Computed values

Q: What does PBE0 give for Si2ON2 (Cmc21)?
A: The K_0 is 145 GPa.

Task: estimate the PBE+D3 result for SmAlO₃ (samarium aluminate) (No. 62).
Answer: K_0 187 GPa
In experiments on it, the bulk modulus is 198 GPa (orthorhombic perovskite, Brillouin scattering).